{"compound": "Cd2EuP2", "space_group": "P-3m1", "method": "optB88-vdW", "spin moment of Eu [μB]": 6.76}
{"compound": "aragonite calcium carbonate", "method": "DFT (LDA)", "volume [Å³/atom]": 10.5, "experimental value": "volume 11.35 Å³/atom (diffraction)"}
{"compound": "iridarsenite (iridium diarsenide)", "method": "DFT (PBE)", "formation energy [eV/atom]": -0.47}
{"compound": "samarium niobate (SmNbO4)", "space_group": "C2/c", "method": "DFT (r2SCAN)", "remark": "of the electrons alone, at long wavelengths", "birefringence": 0.108}
{"compound": "beta-triniobium octabromide", "method": "rVV10", "volume [Å³/atom]": 26.4, "experimental value": "volume 25.64 Å³/atom (diffraction)"}
{"compound": "γ-copper(I) iodide", "method": "LAK", "TO phonon at Γ [cm⁻¹]": 108, "experimental value": "zone-centre TO phonon 126 cm⁻¹ (zincblende, k = 0)"}
{"compound": "Rb4Ge(P2Se6)2", "space_group": "Pca21", "method": "hybrid DFT (HSE06)", "calculated band gap [eV]": 2.51, "experimental value": "Rb4Ge(P2Se6)2 (orthorhombic): band gap 2.0 eV"}
{"compound": "auricupride (AuCu3)", "method": "AM05", "isotropic shear modulus [GPa]": 57.9, "isotropic Young's modulus [GPa]": 156, "isotropic Poisson's ratio": 0.346, "elastic constant C11 [GPa]": 214, "elastic constant C12 [GPa]": 147, "elastic constant C13 [GPa]": 147, "experimental value": "C11 190.7 GPa (single crystal), C12 138.3 GPa (single crystal); AuCu3 (fcc, Fm-3m): Young's modulus 114.74 GPa (polycrystal)"}